First-principles data

| Compound | Space group | System | Method | Remark | Result | experimental value |
|---|---|---|---|---|---|---|
| monoclinic MgV2S6 | C2/m | - | r²SCAN0 | - | calculated energy gap 2.33 eV | - |
| cubic Ca3GeO5 | P-43m | - | DFT (PBEsol) | - | lowest zone-centre optic mode frequency (negative when imaginary) 150.1 cm⁻¹; relative permittivity εr (electronic contribution, averaged over directions) 3.620; long-wavelength index of refraction (isotropic average) 1.903; birefringence Δn (ne − no) 0.000 | - |
| monoclinic ordered Hg0.5Zn0.5Se0.75Te0.25 | Cm | -1.2% (001) biaxial strain | DFT (PBEsol) | without LO-TO splitting | ω_max(Γ) 216 cm⁻¹ | - |
| rhombohedral Na3VS3Se | R3m | - | r²SCAN+SOC | doubtful | harmonic mean of the directional hole effective masses 4.916 m0 | - |
| orthorhombic ordered FrMnBr0.5Cl2.5 | Amm2 | +1.6% axial strain in the [100] direction | AM05+U | not the ground state | largest on-site spin moment 4.614 μ_B | - |
| monoclinic ordered SrSn2Te0.5S2.5 | C2 | - | DFT (r2SCAN) | - | harmonic mean of the directional hole effective masses 0.216 m0; highest Gamma-point phonon wavenumber of the calculated cell 225.6 cm⁻¹ | - |
| CdCu6Si | P-6m2 | - | PET-MAD-S 1.6 (machine-learned potential) | - | formation enthalpy 0.02 eV atom⁻¹ | - |
| MgZn3Se2Te2 | P3m1 | - | vdW-DF2 | without LO-TO splitting | ω_max(Γ) 273 cm⁻¹ | - |
| monoclinic TiTaWMo | Pm | - | HSE12s | - | density of states within about 0.2 eV of the Fermi energy 0.766 states/eV per atom; avg. Fermi velocity vF 4.505 10⁵ m/s | - |
| orthorhombic ordered AlP0.4As0.4Sb0.2 | Imm2 | - | DFT (r2SCAN) | - | me* 0.33 m0 | - |
| YAuSi | P63mc | - | SCAN | doubtful | mean atomic volume 20.4 Å³/atom | volume = 20.03 Å³/atom (diffraction) |
| orthorhombic KRbZnSe2 | Ima2 | - | r²SCAN+D3(BJ) | - | mean atomic volume 30.1 Å³/atom | - |
| Ti2Au2CuZnAl2 | P-4m2 | on the lattice of Sc2Au2CuZnAl2 | GAM | - | calculated energy gap 0.00 eV | - |
| NH4At | Imm2 | -2% biaxial strain in the (001) plane | DFT (PBEsol) | - | relative permittivity εr (electronic contribution, averaged over directions) 3.318; long-wavelength index of refraction (isotropic average) 1.822 | - |
| monoclinic Pb2MgSn3Se6 | C2/m | - | hybrid DFT (HSE06) | - | calculated Eg^dir 0.878 eV | - |
| monoclinic YScNb2O8 | P2 | - | DFT (r2SCAN) | doubtful | me* 2.21 m0 | - |
| tetragonal CaRh2Ge2 | I4/mmm | - | r²SCAN+SOC | - | density of states within about 0.2 eV of the Fermi energy 0.292 states/eV per atom | - |
| trigonal BaLa | P-3m1 | - | HSE03+SOC | without LO-TO splitting | ω_max(Γ) 102 cm⁻¹ | - |
| tetragonal Cs2MoCl5 | P4/mmm | - | vdW-DF2 | not the ground state | mean atomic volume 35.9 Å³/atom | - |
| trigonal BaMnWO6 | P312 | under uniaxial strain of +2% in the [11-20] direction, other dimensions fixed | HSEsol | - | largest on-site spin moment 2.968 μ_B | - |
| hexagonal LuCuGe | P63/mmc | constrained to the LuCuSi lattice | HSE12s+SOC | - | calculated energy gap 0.00 eV | - |
| orthorhombic ordered Hf0.5Zr0.5PtGa2 | Amm2 | under an applied pressure of 8 GPa | MACE-MPA-0 (machine-learned potential) | - | mean atomic volume 16.2 Å³/atom | - |
| triclinic ordered BiTeSe0.5S0.5 | P-1 | - | rev-vdW-DF2 | - | arithmetic mean of the Voigt and Reuss shear moduli 9.70 GPa; Young's modulus (Voigt–Reuss–Hill average) 25.74 GPa; ν_VRH 0.328; longitudinal sound speed in the polycrystalline material 2.361 km/s; polycrystalline transverse sound velocity 1.196 km/s; Debye temperature ΘD from the average sound velocity 125.7 K | - |
| cubic K2BiIO6 | Fm-3m | - | TASK | - | harmonic mean of the directional hole effective masses 0.623 m0 | - |
| cubic ordered Al0.75In0.25As | P-43m | under an applied pressure of 1.5 GPa | BLYP | - | mean atomic volume 25.3 Å³/atom | - |
| orthorhombic germanium dioxide (GeO2) | Pna21 | -1% axial strain in the [100] direction | DFT (r2SCAN) | - | mean atomic volume 15.3 Å³/atom | unstrained GeO2 (P42/mnm): volume = 9.21 Å³/atom (diffraction) |
| rhombohedral germanium monohydride (GeH) | R-3m | - | GLLB-SC | - | calculated Eg^dir 1.530 eV | - |
| orthorhombic Rb2TlNO4 | Imm2 | - | r²SCAN+D3(BJ)-ATM | - | formation enthalpy -0.89 eV atom⁻¹ | - |
| tetragonal Ti5Ni3 | P4/mmm | - | hybrid DFT (HSE06) | without LO-TO splitting | ω_max(Γ) 316 cm⁻¹ | - |
| trigonal CsNaSeF6 | P312 | -2% (0001) biaxial strain | DFT (r2SCAN) | - | static relative permittivity 12.0 | - |
| tetragonal Y4TiAl5 | P4/mmm | - | hybrid DFT (HSE06) | - | density of states within about 0.2 eV of the Fermi energy 0.247 states/eV per atom; near-EF spin polarization -16.97 %; largest on-site spin moment 1.188 μ_B | - |
| monoclinic H4CuO2Br2 | C2/m | - | AM05+U+SOC | not the ground state | largest on-site spin moment 0.627 μ_B; max. abs. orbital moment on a single atom 0.012 μ_B | - |